First-principles data

Task: estimate the MS0 result for UPt2In (Fm-3m) (remark: not the ground state).
Answer: net magnetic moment μ 0.4 μB per atom

Q: What does sX-LDA give for H2Zn2O3 (P-3m1)?
A: The average volume per atom is 8 Å³ per atom.

Q: What does PBEsol give for AgAu5In2 (Pmm2)?
A: The DOS within ~0.2 eV of E_F is 0.312 states/eV per atom.

Task: estimate the PET-OMat-S (machine-learned potential) result for ScNi2Zn (P4/mmm).
Answer: average volume per atom 14 Å³ per atom

Q: What does HSE06 give for TlC4O2F2 (P-1) (+1.5% uniaxial strain along [010]) (remark: doubtful: it relaxed to a cell whose proportions differ from the given one's by over 8%)?
A: The theoretical direct band gap is 4.602 eV, the strain energy per atom is -0.007 meV/atom and the uniaxial stress (tension positive) is 0.084 GPa.

Q: What does PET-OMat-S (machine-learned potential) give for MoNiAg2Al6 (Amm2)?
A: The average volume per atom is 15 Å³ per atom.

Q: What does BLYP give for TaW4Mo5 (P4/mmm)?
A: The average volume per atom is 17 Å³ per atom.

Task: estimate the vdW-DF2 result for Ti2WB2 (P4/mbm).
Answer: formation energy -0.5 eV/atom

Task: estimate the AM05 result for Mg3PN3 (P63/mmc).
Answer: average volume per atom 13 Å³ per atom

Q: What does PBEsol+DMFT give for ZnNiN (P4/mmm)?
A: The largest long-lived d-shell local moment in the paramagnetic state is 0.197 μ_B, the highest instantaneous on-site magnetic moment of the d electrons is 1.015 μ_B and the quasiparticle mass renormalisation is 1.572.

Task: estimate the PET-OMat-S (machine-learned potential) result for Hf3PdCoNiAl3 (P-6).
Answer: Voigt–Reuss–Hill shear modulus 62.22 GPa, VRH-averaged elastic modulus E 162.2 GPa, elastic stiffness constant C11 209.8 GPa, elastic stiffness constant C12 84.48 GPa, elastic stiffness constant C13 119.0 GPa and elastic stiffness constant C33 172.2 GPa

Q: What does PBEsol give for scheelite yttrium niobate (+1% biaxial strain in the (001) plane)?
A: The theoretical energy band gap is 3.8 eV.
Experiment gives unstrained YNbO4 (C2/c) a band gap of 4.4 eV (transmittance).

Task: estimate the PBEsol result for BaSc2Al2O7 (P63/m) (at 4.5 GPa).
Answer: bulk modulus 157 GPa

Task: estimate the r2SCAN result for Sc3HfCo4 (Pmmm) (-0.75% biaxial strain in the (001) plane).
Answer: DOS within ~0.2 eV of E_F 0.341 states/eV per atom, spin polarisation in the vicinity of the Fermi level 42.37 % and maximum site-projected spin moment 1.031 μ_B

Q: What does r2SCAN give for YTaN2O (Pmc21) (at 5 GPa)?
A: The harmonic mean of the directional hole effective masses is 1.139 m_e.

Q: What does PET-OMat-S (machine-learned potential) give for CoNi2Ga (P4/mmm)?
A: The average volume per atom is 11 Å³ per atom.

Q: What does HSE06 give for Mn2Cr3GaS8 (R-3m) (remark: not the ground state)?
A: The formation energy is -1.1 eV/atom.

Task: estimate the r2SCAN-L result for Ti4NbMo3Fe4 (P2/m).
Answer: DOS within ~0.4 eV of E_F 1.064 states/eV per atom

Task: estimate the HSE12s result for C6H10N22O4 (P-1) (at 3 GPa).
Answer: theoretical energy band gap 3.7 eV

Q: What does r2SCAN give for Li2Co2TeO6 (C2/m)?
A: The maximum site-projected spin moment is 2.660 μ_B.

Task: estimate the PBEsol result for Cs2OsCl2Br4 (I4/mmm).
Answer: average volume per atom 32 Å³ per atom

Q: What does PBEsol give for Pt4CuAl5 (P4/mmm)?
A: The formation energy is -0.8 eV/atom.

Q: What does PBEsol give for Pb3Zn3S2Se4 (P3m1)?
A: The formation energy is -0.5 eV/atom.

Task: estimate the PBEsol result for alpha-sodium monouranate.
Answer: average volume per atom 14 Å³ per atom
Measurements on Na2UO4 (Pccn) find a volume of 14.49 Å³/atom (diffraction).